Relaxed structures from a DFT study of Se on O's site in HfO2 (P42/nmc)

They can include metastable forms and reference structures, such as a clean host or a free molecule. Learned potentials proposed many of the starting structures, and made any amorphous part.

A periodic cell (Hf20O39Se), relaxed in r2SCAN with forces of up to 0.47 eV/Å left:
60
Lattice="3.5764 7.1528 -5.2019 3.5764 7.1528 5.2019 7.1528 -3.5764 -5.2019" pbc="T T T"
O 9.853 2.506 -8.099
O 8.248 4.528 -7.64
Hf 6.459 4.504 -6.632
Hf 9.928 4.396 -6.43
O 9.68 6.236 -5.655
O 9.779 2.573 -5.543
O 6.211 2.778 -5.493
O 6.246 6.157 -5.376
O 7.956 0.873 -4.971
O 8.071 4.434 -5.035
O 7.981 7.996 -4.984
O 11.438 7.968 -4.88
O 4.228 4.384 -4.775
Hf 8.01 2.719 -3.954
Hf 8.021 6.222 -3.992
Hf 8.157 9.75 -3.989
Hf 11.672 9.806 -3.998
Hf 11.645 6.199 -3.9
Hf 4.457 2.59 -3.79
Hf 4.591 5.933 -3.664
Hf 8.312 -0.607 -3.64
O 6.339 -0.561 -3.064
O 9.785 5.994 -3.086
O 9.809 2.826 -3.019
O 6.267 2.467 -2.949
O 9.878 9.965 -2.874
O 2.652 2.692 -2.778
O 6.309 6.302 -2.723
O 6.526 9.991 -2.712
O 7.837 4.363 -2.44
O 8.119 8.069 -2.442
O 8.183 0.933 -2.273
O 4.439 0.96 -2.326
O 11.513 7.945 -2.328
O 4.513 4.395 -2.181
O 4.557 8.294 -2.162
O 8.113 11.968 -2.098
Hf 9.693 4.442 -1.596
Hf 6.299 0.874 -1.381
Hf 2.715 0.843 -1.286
Hf 2.557 4.405 -1.327
Hf 6.377 8.073 -1.292
Hf 9.786 8.125 -1.259
Hf 6.367 11.592 -1.173
Hf 6.261 4.54 -1.095
O 9.351 6.282 -0.605
O 9.407 2.646 -0.462
O 6.188 2.638 -0.304
O 6.209 6.371 -0.18
O 6.125 9.782 -0.182
O 2.752 2.727 -0.149
O 8.017 8.125 0.236
O 7.848 4.467 0.284
O 4.287 8.006 0.334
Se 0.527 0.906 0.356
O 4.623 4.487 0.45
Hf 8.165 6.261 1.22
Hf 4.56 6.279 1.413
O 6.402 6.285 2.39
O 4.53 8.005 2.842

A periodic cell (Hf20O39Se, charge +2), relaxed in r2SCAN with forces of up to 0.25 eV/Å left:
60
Lattice="3.5764 7.1528 -5.2019 3.5764 7.1528 5.2019 7.1528 -3.5764 -5.2019" pbc="T T T"
O 9.522 2.548 -7.884
O 8.004 4.521 -7.66
Hf 6.298 4.392 -6.494
Hf 9.779 4.446 -6.469
Hf 9.934 7.979 -6.307
O 6.711 6.218 -5.762
O 6.004 2.581 -5.635
O 10.004 2.721 -5.371
O 9.809 6.177 -5.359
O 6.332 -0.762 -5.297
O 13.305 9.817 -5.327
O 4.5 4.513 -5.08
O 8.051 4.331 -5.033
O 8.177 8.083 -5.031
O 8.144 1.151 -4.867
O 11.477 8.052 -4.796
Se 4.814 8.012 -4.682
Hf 4.482 2.593 -4.037
Hf 7.916 6.205 -3.996
Hf 7.967 9.843 -3.977
Hf 11.5 9.976 -4.023
Hf 11.57 6.324 -3.823
Hf 7.964 -0.423 -3.748
Hf 8.192 2.844 -3.718
Hf 4.114 5.875 -3.665
O 6.265 2.943 -3.096
O 6.102 5.865 -3.148
O 9.794 9.679 -2.948
O 6.23 9.995 -2.872
O 9.784 6.081 -2.793
O 6.344 -0.904 -2.671
O 10.027 2.908 -2.737
O 4.795 0.992 -2.502
O 7.844 7.886 -2.479
O 8.17 11.7 -2.465
O 4.215 4.279 -2.386
O 8.009 4.49 -2.355
O 4.428 7.774 -2.295
O 8.095 1.089 -2.248
O 11.549 7.699 -2.153
Hf 3.055 0.933 -1.455
Hf 6.109 4.446 -1.495
Hf 9.642 7.988 -1.441
Hf 6.456 11.714 -1.349
Hf 2.522 4.525 -1.168
Hf 9.645 4.55 -1.216
Hf 6.164 8.112 -1.216
O 6.049 6.233 -0.498
O 2.861 2.729 -0.353
O 6.388 2.736 -0.382
O 6.286 9.961 -0.325
O 7.901 7.954 0.134
O 4.553 4.42 0.19
O 8.074 4.62 0.204
O 4.546 8.117 0.366
Hf 4.591 6.207 1.134
Hf 8.169 6.316 1.365
O 6.309 6.593 2.149
O 6.227 9.461 2.187
O 4.556 8.085 3.868

A periodic cell (Hf20O39Se, charge +4), relaxed in r2SCAN with forces of up to 0.30 eV/Å left:
60
Lattice="3.5764 7.1528 -5.2019 3.5764 7.1528 5.2019 7.1528 -3.5764 -5.2019" pbc="T T T"
O 9.42 2.628 -7.748
O 7.954 4.628 -7.647
Hf 6.23 4.306 -6.55
Hf 9.804 4.473 -6.417
O 6.504 6.287 -5.777
O 6.06 2.571 -5.584
O 9.808 6.293 -5.36
O 6.456 -0.981 -5.27
O 9.891 2.702 -5.276
O 8.121 8.114 -5.169
O 13.369 9.955 -5.176
O 8.013 4.419 -5.039
O 7.992 1.049 -4.897
O 4.456 4.508 -4.938
Se 5.367 7.33 -4.876
O 11.647 8.12 -4.945
Hf 4.519 2.562 -4.125
Hf 11.625 6.363 -3.963
Hf 8.003 9.756 -3.972
Hf 11.483 10.013 -3.99
Hf 8.147 6.216 -3.939
Hf 8.071 -0.627 -3.789
Hf 8.131 2.814 -3.787
Hf 3.996 5.906 -3.469
O 6.145 6.292 -3.246
O 6.262 2.912 -2.997
O 6.263 9.659 -2.925
O 9.79 9.829 -2.883
O 9.916 6.01 -2.803
O 6.37 -0.898 -2.684
O 9.881 2.884 -2.682
O 4.794 0.985 -2.602
O 8.08 7.86 -2.501
O 8.165 0.939 -2.363
O 7.946 4.618 -2.42
O 4.332 7.824 -2.418
O 8.069 11.766 -2.356
O 4.244 4.362 -2.25
O 11.565 7.758 -2.274
Hf 3.038 1.107 -1.639
Hf 6.147 4.397 -1.376
Hf 6.254 8.05 -1.394
Hf 9.653 4.502 -1.283
Hf 9.791 7.902 -1.325
Hf 6.376 0.859 -1.249
Hf 6.379 11.797 -1.193
Hf 2.473 4.532 -1.104
O 5.878 6.239 -0.583
O 6.315 9.883 -0.403
O 2.59 2.718 -0.291
O 6.354 2.696 -0.317
O 7.949 4.617 0.134
O 7.965 7.876 0.056
O 4.482 4.378 0.29
O 4.398 8.122 0.313
Hf 4.535 6.214 1.166
Hf 8.193 6.283 1.375
O 6.303 6.676 2.066
O 6.26 9.598 2.132
O 4.584 7.854 3.85

A periodic cell (Hf20O39Se, charge -2), relaxed in r2SCAN with forces of up to 0.32 eV/Å left:
60
Lattice="3.5764 7.1528 -5.2019 3.5764 7.1528 5.2019 7.1528 -3.5764 -5.2019" pbc="T T T"
O 9.713 2.458 -8.092
O 8.255 4.512 -7.641
Hf 6.508 4.561 -6.612
Hf 9.962 4.281 -6.44
O 9.621 6.19 -5.717
O 9.503 2.56 -5.47
O 6.142 2.824 -5.532
O 6.466 6.268 -5.528
O 8.005 4.43 -4.981
O 8.093 8.092 -5.034
O 7.822 0.845 -4.878
O 4.229 4.54 -4.772
O 11.293 7.965 -4.802
Hf 8.074 6.281 -4.114
Hf 11.612 9.866 -4.08
Hf 8.203 9.793 -3.981
Hf 4.531 2.676 -3.902
Hf 8.042 2.701 -3.912
Hf 11.67 6.223 -3.85
Hf 8.297 -0.659 -3.668
Hf 4.525 6.007 -3.328
O 6.365 -0.648 -3.071
O 9.769 5.919 -3.118
O 6.293 2.259 -3.043
O 9.863 2.742 -2.968
O 9.924 9.919 -2.886
O 2.717 2.618 -2.849
O 6.544 9.952 -2.752
O 6.428 6.283 -2.713
O 8.187 8.082 -2.481
O 4.459 0.855 -2.395
O 7.807 4.224 -2.382
O 4.634 4.061 -2.324
O 8.215 0.827 -2.211
O 11.587 7.755 -2.22
O 4.595 8.255 -2.222
O 8.173 11.862 -2.191
Hf 9.655 4.448 -1.59
Hf 2.75 0.937 -1.353
Hf 6.3 0.871 -1.392
Hf 2.803 4.484 -1.322
Hf 6.45 8.103 -1.341
Hf 9.873 8.126 -1.242
Hf 6.448 11.634 -1.207
Hf 6.204 4.686 -1.111
O 9.387 6.264 -0.617
O 9.322 2.631 -0.493
O 6.21 2.717 -0.348
O 2.746 2.729 -0.174
O 6.133 9.82 -0.22
O 6.286 6.481 -0.111
O 8.064 8.141 0.173
Se 0.621 0.763 0.328
O 4.524 4.531 0.349
O 7.833 4.537 0.268
O 4.234 8.014 0.32
Hf 8.168 6.331 1.227
Hf 4.592 6.32 1.388
O 6.383 6.241 2.34
O 4.541 8.016 2.804

A periodic cell (Hf20O39Se, charge -3, atomic moments summing to 0.8 μB), relaxed in r2SCAN with forces of up to 0.30 eV/Å left:
60
Lattice="3.5764 7.1528 -5.2019 3.5764 7.1528 5.2019 7.1528 -3.5764 -5.2019" pbc="T T T"
O 9.625 2.671 -8.037
O 8.209 4.659 -7.612
Hf 6.478 4.583 -6.614
Hf 9.933 4.294 -6.445
O 9.648 6.207 -5.706
O 6.51 6.282 -5.565
O 6.159 2.829 -5.538
O 9.574 2.566 -5.419
O 8.021 4.431 -4.984
O 8.109 8.098 -5.045
O 7.823 0.851 -4.891
O 11.334 7.963 -4.829
O 4.21 4.49 -4.745
Hf 8.06 6.291 -4.111
Hf 11.591 9.859 -4.092
Hf 8.203 9.796 -4.006
Hf 4.54 2.641 -3.879
Hf 8.064 2.704 -3.919
Hf 11.645 6.211 -3.865
Hf 8.297 -0.684 -3.714
Hf 4.458 5.892 -3.257
O 6.373 -0.654 -3.093
O 6.324 2.21 -3.069
O 9.751 5.925 -3.104
O 2.701 2.578 -2.878
O 9.852 2.738 -2.931
O 9.918 9.976 -2.896
O 6.544 9.928 -2.776
O 6.433 6.313 -2.742
O 8.225 8.09 -2.492
O 4.463 0.837 -2.398
O 7.818 4.216 -2.383
O 11.579 7.79 -2.273
O 8.225 0.794 -2.227
O 4.694 3.905 -2.231
O 4.585 8.251 -2.171
O 8.142 11.873 -2.164
Hf 9.664 4.45 -1.544
Hf 6.312 0.866 -1.404
Hf 2.727 0.96 -1.361
Hf 2.829 4.526 -1.397
Hf 6.47 8.094 -1.379
Hf 9.894 8.126 -1.233
Hf 6.421 11.615 -1.196
Hf 6.21 4.688 -1.131
O 9.432 6.268 -0.595
O 9.331 2.624 -0.479
O 6.251 2.701 -0.344
O 2.738 2.73 -0.19
O 6.112 9.792 -0.24
O 6.269 6.501 -0.13
O 8.075 8.136 0.158
O 7.86 4.546 0.264
O 4.181 8.016 0.345
Se 0.674 0.681 0.357
O 4.561 4.523 0.37
Hf 8.149 6.328 1.248
Hf 4.543 6.317 1.364
O 6.328 6.276 2.312
O 4.505 8.041 2.826

A periodic cell (Hf20O39Se, charge -1, atomic moments summing to 0.7 μB), relaxed in r2SCAN with forces of up to 0.32 eV/Å left:
60
Lattice="3.5764 7.1528 -5.2019 3.5764 7.1528 5.2019 7.1528 -3.5764 -5.2019" pbc="T T T"
O 9.851 2.499 -8.118
O 8.257 4.518 -7.633
Hf 6.471 4.511 -6.624
Hf 9.92 4.377 -6.422
O 9.753 6.225 -5.676
O 9.673 2.55 -5.567
O 6.23 2.794 -5.499
O 6.229 6.157 -5.309
O 8.085 7.967 -5.054
O 7.934 0.808 -4.986
O 8.07 4.456 -5.021
Se 7.587 -2.668 -4.854
O 11.453 7.973 -4.898
O 4.191 4.413 -4.726
Hf 8.011 2.686 -3.967
Hf 7.994 6.247 -3.979
Hf 8.153 9.723 -4.021
Hf 11.654 9.819 -4.006
Hf 11.612 6.183 -3.939
Hf 4.428 2.609 -3.775
Hf 8.372 -0.693 -3.63
Hf 4.627 5.996 -3.647
O 6.344 -0.566 -3.083
O 9.763 5.967 -3.111
O 6.251 2.397 -2.994
O 9.817 2.818 -3.046
O 9.852 10.006 -2.875
O 2.616 2.724 -2.785
O 6.604 10.059 -2.653
O 6.347 6.226 -2.622
O 8.154 8.047 -2.501
O 7.795 4.278 -2.428
O 11.467 7.958 -2.364
O 8.199 0.909 -2.304
O 4.402 0.975 -2.34
O 4.504 4.398 -2.16
O 4.56 8.267 -2.16
O 8.116 12.056 -2.017
Hf 9.659 4.426 -1.654
Hf 6.297 0.874 -1.413
Hf 2.512 4.403 -1.368
Hf 6.415 8.088 -1.347
Hf 2.696 0.847 -1.221
Hf 9.789 8.125 -1.231
Hf 6.244 4.593 -1.056
Hf 6.352 11.605 -1.143
O 9.279 6.278 -0.642
O 9.324 2.668 -0.491
O 6.19 2.647 -0.326
O 2.799 2.741 -0.154
O 6.1 9.756 -0.176
O 6.204 6.437 -0.129
O 8.036 8.162 0.205
O 7.787 4.495 0.326
O 4.218 7.966 0.347
O 4.652 4.506 0.495
Hf 8.167 6.293 1.221
Hf 4.6 6.284 1.468
O 6.431 6.275 2.444
O 4.545 8.017 2.832

A periodic cell (Hf20O39Se, charge +1, atomic moments summing to 0.8 μB), relaxed in r2SCAN with forces of up to 0.23 eV/Å left:
60
Lattice="3.5764 7.1528 -5.2019 3.5764 7.1528 5.2019 7.1528 -3.5764 -5.2019" pbc="T T T"
O 9.51 2.523 -7.903
O 7.978 4.483 -7.66
Hf 6.288 4.384 -6.481
Hf 9.719 4.435 -6.474
Hf 9.894 7.939 -6.276
O 6.718 6.223 -5.808
O 6.089 2.575 -5.596
O 10.015 2.741 -5.377
O 6.34 -0.784 -5.303
O 9.804 6.133 -5.334
O 13.317 9.816 -5.337
O 8.031 4.34 -5.009
O 4.521 4.522 -5.03
O 8.17 8.066 -5.015
O 8.212 1.112 -4.818
O 11.48 7.988 -4.75
Se 4.883 8.023 -4.714
Hf 4.509 2.603 -4.05
Hf 7.901 6.236 -4.013
Hf 7.953 9.832 -3.98
Hf 11.491 9.931 -4.031
Hf 7.925 -0.461 -3.732
Hf 8.137 2.824 -3.715
Hf 11.533 6.25 -3.691
Hf 4.138 5.913 -3.634
O 6.248 2.959 -3.053
O 6.139 5.9 -3.111
O 2.734 2.475 -3.046
O 9.782 9.667 -2.938
O 6.205 10.048 -2.917
O 9.962 2.794 -2.752
O 9.661 6.206 -2.782
O 6.296 -0.943 -2.663
O 4.765 0.981 -2.49
O 7.797 7.975 -2.488
O 8.168 11.712 -2.408
O 4.276 4.389 -2.308
O 8.048 4.442 -2.324
O 8.035 1.047 -2.213
O 4.382 7.733 -2.207
O 11.533 7.695 -2.085
Hf 2.949 0.951 -1.537
Hf 6.158 4.457 -1.436
Hf 9.6 7.989 -1.447
Hf 9.733 4.528 -1.256
Hf 6.429 11.697 -1.342
Hf 2.541 4.532 -1.169
Hf 6.145 8.091 -1.209
O 6.123 6.24 -0.451
O 2.958 2.736 -0.421
O 6.382 2.705 -0.368
O 6.39 9.932 -0.388
O 7.952 7.957 0.128
O 8.079 4.581 0.209
O 4.595 4.451 0.264
O 4.615 8.132 0.398
Hf 4.555 6.237 1.197
Hf 8.15 6.287 1.326
O 6.326 6.573 2.126
O 4.479 8.235 3.2

A periodic cell (Hf20O39Se, charge +3, atomic moments summing to 0.8 μB), relaxed in r2SCAN with forces of up to 0.34 eV/Å left:
60
Lattice="3.5764 7.1528 -5.2019 3.5764 7.1528 5.2019 7.1528 -3.5764 -5.2019" pbc="T T T"
O 9.53 2.527 -7.841
O 8.013 4.527 -7.673
Hf 6.288 4.413 -6.502
Hf 9.789 4.453 -6.458
O 5.976 2.603 -5.651
O 6.688 6.242 -5.736
O 9.846 6.217 -5.365
O 6.347 -0.789 -5.305
O 9.986 2.712 -5.344
O 13.401 9.927 -5.26
O 8.06 4.359 -5.054
O 8.171 8.115 -5.065
O 4.499 4.531 -5.044
O 8.088 1.176 -4.912
O 11.607 8.084 -4.857
Se 4.838 8.058 -4.715
Hf 4.497 2.592 -4.056
Hf 7.944 6.22 -3.999
Hf 11.527 9.994 -4.013
Hf 11.609 6.34 -3.856
Hf 7.954 9.807 -3.891
Hf 7.974 -0.385 -3.755
Hf 8.209 2.86 -3.738
Hf 4.161 5.883 -3.588
O 6.275 2.937 -3.096
O 6.135 5.897 -3.121
O 2.666 2.305 -2.991
O 9.814 9.674 -2.952
O 9.803 6.096 -2.815
O 6.188 9.925 -2.825
O 6.372 -0.92 -2.682
O 10.023 2.919 -2.714
O 4.82 0.97 -2.527
O 7.869 7.906 -2.487
O 4.225 4.265 -2.362
O 8.004 4.508 -2.397
O 8.132 11.675 -2.443
O 8.118 1.112 -2.276
O 4.416 7.726 -2.303
O 11.567 7.686 -2.181
Hf 3.084 0.898 -1.516
Hf 6.139 4.427 -1.483
Hf 9.679 7.996 -1.437
Hf 9.626 4.576 -1.268
Hf 6.437 11.74 -1.271
Hf 2.519 4.52 -1.155
Hf 6.167 8.093 -1.205
Hf 6.379 0.855 -1.122
O 5.991 6.199 -0.484
O 6.432 2.736 -0.374
O 6.303 9.944 -0.304
O 2.693 2.64 -0.24
O 7.9 7.929 0.123
O 4.449 4.347 0.2
O 8.051 4.626 0.163
O 4.542 8.105 0.371
Hf 4.573 6.17 1.132
Hf 8.195 6.3 1.355
O 6.311 6.563 2.157
O 4.556 8.051 3.894

A periodic cell (Hf20O39Se, charge +6), relaxed in r2SCAN with forces of up to 0.24 eV/Å left:
60
Lattice="3.5764 7.1528 -5.2019 3.5764 7.1528 5.2019 7.1528 -3.5764 -5.2019" pbc="T T T"
O 9.821 3.111 -8.362
O 7.889 4.464 -7.546
Hf 9.839 4.482 -6.483
Hf 6.205 4.552 -6.419
O 9.69 2.636 -5.663
O 10.144 6.351 -5.689
O 6.258 2.714 -5.358
O 6.114 6.417 -5.278
O 8.09 4.614 -5.002
O 8.161 8.126 -5.004
O 7.967 0.887 -4.93
O 4.41 4.406 -4.921
O 11.868 8.204 -4.947
Se 6.531 -2.626 -4.457
Hf 7.938 2.775 -4.001
Hf 11.72 6.22 -4.038
Hf 4.478 2.554 -3.948
Hf 7.949 6.379 -3.907
Hf 4.591 6.063 -3.779
Hf 8.044 9.806 -3.78
Hf 11.416 9.752 -3.677
Hf 8.234 -0.67 -3.642
O 6.225 -1.248 -3.153
O 9.798 2.714 -3.066
O 9.831 6.238 -3.114
O 2.827 2.674 -2.698
O 6.13 2.699 -2.716
O 6.282 6.188 -2.705
O 9.71 9.729 -2.637
O 6.372 9.967 -2.629
O 4.585 0.695 -2.37
O 7.908 4.399 -2.448
O 4.614 8.099 -2.448
O 11.641 8.092 -2.36
O 8.039 0.904 -2.338
O 4.32 4.697 -2.3
O 8.009 7.947 -2.348
O 8.072 11.714 -2.343
Hf 9.834 4.488 -1.986
Hf 2.776 0.901 -1.425
Hf 6.124 4.453 -1.385
Hf 6.239 7.942 -1.253
Hf 9.82 8.052 -1.253
Hf 6.325 1.085 -1.159
Hf 6.326 11.597 -1.216
Hf 2.567 4.273 -1.133
O 10.367 3.037 -0.503
O 10.142 5.966 -0.53
O 6.284 9.736 -0.152
O 6.312 6.089 -0.089
O 2.39 2.435 -0.034
O 6.399 2.845 -0.034
O 4.445 7.927 0.141
O 4.28 4.331 0.238
O 8.181 7.914 0.235
O 8.42 4.437 0.354
Hf 4.463 6.147 1.241
Hf 7.821 6.276 1.442
O 6.155 6.314 2.501
O 4.592 8.16 2.645

A periodic cell (Hf20O39Se, charge +5, atomic moments summing to 0.8 μB), relaxed in r2SCAN with forces of up to 0.16 eV/Å left:
60
Lattice="3.5764 7.1528 -5.2019 3.5764 7.1528 5.2019 7.1528 -3.5764 -5.2019" pbc="T T T"
O 9.865 3.076 -8.331
O 7.959 4.485 -7.554
Hf 6.229 4.541 -6.463
Hf 9.882 4.495 -6.459
O 9.754 2.63 -5.647
O 10.177 6.366 -5.63
O 6.27 2.711 -5.411
O 6.087 6.36 -5.295
O 8.074 8.009 -5.066
O 8.114 4.599 -5.032
O 7.986 0.879 -4.908
O 4.402 4.378 -4.887
O 12.024 8.218 -4.864
Se 6.596 -2.587 -4.43
Hf 7.952 2.769 -4.024
Hf 11.729 6.255 -4.007
Hf 4.477 2.524 -3.922
Hf 7.931 6.321 -3.897
Hf 8.052 9.693 -3.88
Hf 11.421 9.805 -3.755
Hf 4.594 5.997 -3.738
Hf 8.268 -0.663 -3.6
O 9.782 2.754 -3.053
O 9.832 6.246 -3.101
O 6.255 -0.997 -3.046
O 6.196 2.675 -2.793
O 2.795 2.703 -2.709
O 6.279 6.22 -2.697
O 9.705 9.796 -2.708
O 6.441 9.983 -2.639
O 7.904 4.443 -2.51
O 4.512 0.788 -2.434
O 8.032 7.957 -2.387
O 4.606 8.162 -2.368
O 8.094 0.901 -2.279
O 11.633 8.118 -2.319
O 8.059 11.849 -2.259
O 4.392 4.634 -2.237
Hf 9.819 4.508 -1.97
Hf 2.757 0.867 -1.415
Hf 6.244 0.961 -1.321
Hf 6.246 4.407 -1.281
Hf 9.828 8.063 -1.275
Hf 6.264 7.938 -1.239
Hf 6.347 11.548 -1.187
Hf 2.596 4.274 -1.143
O 9.996 6 -0.528
O 10.389 3.151 -0.436
O 6.275 2.619 -0.125
O 6.213 6.165 -0.132
O 6.29 9.714 -0.149
O 2.417 2.436 -0.041
O 7.936 4.387 0.236
O 8.16 7.912 0.203
O 4.419 7.964 0.212
O 4.314 4.31 0.303
Hf 4.456 6.144 1.254
Hf 7.859 6.196 1.354
O 6.21 6.31 2.444
O 4.583 8.166 2.715

A periodic cell (Hf20O39Se, charge -2), relaxed in r2SCAN with forces of up to 0.30 eV/Å left:
60
Lattice="3.5764 7.1528 -5.2019 3.5764 7.1528 5.2019 7.1528 -3.5764 -5.2019" pbc="T T T"
O 9.49 2.581 -7.873
O 7.937 4.524 -7.7
Hf 9.661 4.447 -6.554
Hf 6.286 4.535 -6.47
Hf 9.87 7.906 -6.332
O 5.785 2.699 -5.815
O 6.759 6.304 -5.705
O 9.764 6.099 -5.38
O 13.241 9.775 -5.371
O 9.983 2.796 -5.292
O 7.754 1.271 -5.084
O 7.973 4.284 -5.076
O 4.504 4.618 -4.995
O 8.179 8.189 -4.991
O 11.46 7.962 -4.831
Se 4.705 7.999 -4.706
Hf 4.554 2.681 -4.055
Hf 11.487 9.894 -4.114
Hf 7.954 6.273 -3.952
Hf 8.126 -0.34 -3.897
Hf 7.799 9.877 -3.813
Hf 8.325 2.752 -3.74
Hf 11.683 6.24 -3.731
Hf 4.167 5.961 -3.529
O 6.309 2.981 -3.185
O 6.183 5.874 -3.074
O 9.771 9.599 -3.095
O 2.836 2.539 -2.925
O 9.744 6.302 -2.856
O 6.391 -0.95 -2.755
O 10.097 2.895 -2.646
O 6.084 9.749 -2.646
O 4.716 0.929 -2.441
O 8.15 4.477 -2.403
O 7.82 7.914 -2.426
O 8.123 11.601 -2.408
O 8.01 1.092 -2.292
O 4.303 4.416 -2.203
O 11.636 7.735 -2.181
O 4.366 7.56 -1.978
Hf 2.846 0.977 -1.48
Hf 6.267 4.461 -1.457
Hf 9.732 8.043 -1.464
Hf 6.338 11.696 -1.378
Hf 9.851 4.557 -1.27
Hf 2.544 4.576 -1.054
Hf 6.139 8.122 -1.127
O 6.594 2.676 -0.575
O 6.249 6.211 -0.382
O 2.708 2.785 -0.215
O 9.829 6.397 -0.19
O 6.28 9.988 -0.223
O 4.778 4.337 0.235
O 8.11 4.575 0.189
O 7.911 8.02 0.22
O 4.728 8.056 0.497
Hf 4.549 6.107 1.199
Hf 8.151 6.302 1.29
O 6.271 6.459 2.258
O 4.508 8.391 3.049

A periodic cell (Hf20O39Se, charge -4), relaxed in r2SCAN with forces of up to 0.25 eV/Å left:
60
Lattice="3.5764 7.1528 -5.2019 3.5764 7.1528 5.2019 7.1528 -3.5764 -5.2019" pbc="T T T"
O 9.872 2.465 -8.11
O 8.26 4.384 -7.592
Hf 6.503 4.499 -6.596
Hf 9.953 4.286 -6.44
O 10.134 6.17 -5.815
O 9.611 2.477 -5.559
O 6.3 2.798 -5.457
O 6.203 6.145 -5.322
O 8.201 4.527 -5.063
O 8.249 7.797 -5.138
O 7.914 0.732 -5.017
Se 7.567 -2.733 -4.894
O 11.455 8.045 -4.903
Hf 11.569 6.166 -4.07
Hf 8.129 9.57 -4.06
Hf 7.988 2.767 -3.983
Hf 11.656 9.869 -3.975
Hf 7.774 6.171 -3.828
Hf 4.583 2.813 -3.711
Hf 8.422 -0.756 -3.646
Hf 4.735 5.918 -3.637
O 6.329 -0.586 -3.155
O 9.727 5.943 -3.2
O 9.828 2.813 -3.032
O 6.351 2.294 -2.941
O 2.608 2.841 -2.927
O 9.795 9.996 -2.842
O 6.666 10.109 -2.669
O 8.206 8.004 -2.523
O 4.384 1.014 -2.378
O 7.816 4.297 -2.381
O 6.308 6.228 -2.363
O 11.402 7.984 -2.411
O 8.206 0.842 -2.347
O 4.563 8.23 -2.219
O 4.481 4.348 -2.071
O 8.133 12.115 -1.938
Hf 9.721 4.483 -1.719
Hf 6.308 0.839 -1.414
Hf 2.446 4.373 -1.449
Hf 6.432 8.145 -1.428
Hf 9.798 8.155 -1.219
Hf 6.297 11.667 -1.168
Hf 2.739 0.818 -1.11
Hf 6.218 4.637 -0.929
O 9.23 6.304 -0.672
O 9.213 2.755 -0.536
O 6.175 2.646 -0.32
O 5.905 9.761 -0.338
O 2.871 2.746 -0.214
O 6.233 6.534 -0.005
O 8.044 8.313 0.163
O 7.733 4.572 0.434
O 4.167 7.847 0.358
O 7.515 11.599 0.467
O 4.714 4.492 0.585
Hf 8.126 6.473 1.198
Hf 4.663 6.265 1.546
O 6.506 6.231 2.523
O 4.623 8.05 2.801

A periodic cell (Hf20O39Se, charge +6), relaxed in HSE06 with forces of up to 0.20 eV/Å left:
60
Lattice="3.5764 7.1528 -5.2019 3.5764 7.1528 5.2019 7.1528 -3.5764 -5.2019" pbc="T T T"
O 9.818 3.121 -8.364
O 7.881 4.463 -7.561
Hf 9.839 4.48 -6.483
Hf 6.201 4.554 -6.415
O 10.149 6.356 -5.68
O 9.68 2.627 -5.646
O 6.252 2.71 -5.345
O 6.123 6.421 -5.268
O 8.086 4.613 -5.02
O 8.158 8.128 -5.022
O 11.869 8.219 -4.965
O 7.954 0.868 -4.949
O 4.409 4.416 -4.937
Se 6.529 -2.626 -4.469
Hf 7.943 2.762 -4.009
Hf 11.715 6.23 -4.039
Hf 4.478 2.56 -3.948
Hf 7.94 6.379 -3.911
Hf 4.594 6.079 -3.774
Hf 8.046 9.807 -3.775
Hf 11.413 9.757 -3.667
Hf 8.237 -0.69 -3.634
O 6.222 -1.262 -3.158
O 9.822 6.251 -3.099
O 9.803 2.7 -3.048
O 2.827 2.673 -2.684
O 6.131 2.702 -2.704
O 6.28 6.192 -2.684
O 9.71 9.733 -2.612
O 6.371 9.961 -2.606
O 7.904 4.403 -2.472
O 4.618 8.095 -2.462
O 4.589 0.707 -2.381
O 8.037 0.912 -2.354
O 8.002 7.957 -2.374
O 11.639 8.077 -2.376
O 8.08 11.711 -2.37
O 4.315 4.685 -2.311
Hf 9.833 4.489 -1.99
Hf 2.782 0.908 -1.424
Hf 6.112 4.446 -1.389
Hf 9.815 8.041 -1.256
Hf 6.33 1.096 -1.157
Hf 6.243 7.946 -1.246
Hf 6.33 11.613 -1.222
Hf 2.563 4.256 -1.129
O 10.384 3.07 -0.49
O 10.154 5.938 -0.513
O 6.305 6.084 -0.08
O 6.287 9.744 -0.136
O 2.406 2.431 -0.016
O 6.388 2.847 -0.018
O 4.447 7.927 0.128
O 4.285 4.329 0.222
O 8.174 7.915 0.219
O 8.436 4.432 0.363
Hf 4.471 6.146 1.242
Hf 7.818 6.275 1.448
O 6.161 6.316 2.522
O 4.591 8.158 2.632

A periodic cell (Hf20O39Se, charge +5, net moment 1 μB), relaxed in HSE06 with forces of up to 0.11 eV/Å left:
60
Lattice="3.5764 7.1528 -5.2019 3.5764 7.1528 5.2019 7.1528 -3.5764 -5.2019" pbc="T T T"
O 9.865 3.037 -8.354
O 7.969 4.463 -7.584
Hf 6.238 4.543 -6.457
Hf 9.885 4.509 -6.462
O 9.703 2.634 -5.634
O 10.177 6.367 -5.573
O 6.261 2.717 -5.401
O 6.083 6.37 -5.268
O 8.108 4.616 -5.058
O 8.066 8.009 -5.099
O 7.954 0.861 -4.937
O 4.394 4.395 -4.898
O 12.039 8.221 -4.892
Se 6.562 -2.618 -4.44
Hf 7.976 2.757 -4.046
Hf 11.735 6.276 -4.01
Hf 4.483 2.533 -3.925
Hf 7.923 6.33 -3.906
Hf 8.039 9.691 -3.893
Hf 11.416 9.794 -3.757
Hf 4.609 5.991 -3.704
Hf 8.229 -0.671 -3.599
O 9.828 6.293 -3.054
O 9.794 2.741 -3.019
O 6.246 -0.885 -2.927
O 6.208 2.674 -2.786
O 2.778 2.716 -2.701
O 6.295 6.204 -2.659
O 9.696 9.793 -2.693
O 7.911 4.442 -2.555
O 6.415 9.975 -2.637
O 4.48 0.834 -2.46
O 8.009 7.975 -2.415
O 4.6 8.129 -2.393
O 8.104 0.921 -2.301
O 11.629 8.115 -2.345
O 8.07 11.839 -2.271
O 4.403 4.605 -2.232
Hf 9.814 4.531 -1.991
Hf 2.749 0.88 -1.415
Hf 6.238 0.93 -1.357
Hf 6.261 4.382 -1.28
Hf 9.82 8.068 -1.292
Hf 6.259 7.918 -1.225
Hf 6.35 11.525 -1.214
Hf 2.589 4.273 -1.139
O 10.005 5.958 -0.482
O 10.416 3.246 -0.411
O 6.27 2.608 -0.113
O 6.227 6.145 -0.102
O 6.299 9.701 -0.139
O 2.413 2.436 -0.03
O 7.987 4.37 0.203
O 8.171 7.905 0.181
O 4.422 7.955 0.19
O 4.303 4.32 0.299
Hf 4.484 6.15 1.275
Hf 7.899 6.196 1.372
O 6.24 6.295 2.475
O 4.582 8.143 2.679
